* monoclinic NaOH: r2SCAN+D4 volume 10.2 Å3/atom [observed: volume = 10.98 Å³/atom (diffraction)]
* InGaSe2 [R3m]: PBE+D3(BJ) volume 26.8 Å3/atom
* rhombohedral Co1 Cu3 P10 Sn1 [R3m]: GGA-PBE volume 18.0 Å3/atom
* monoclinic Mo1 Si6 W2 [C2/m]: GGA-PBEsol volume 13.4 Å3/atom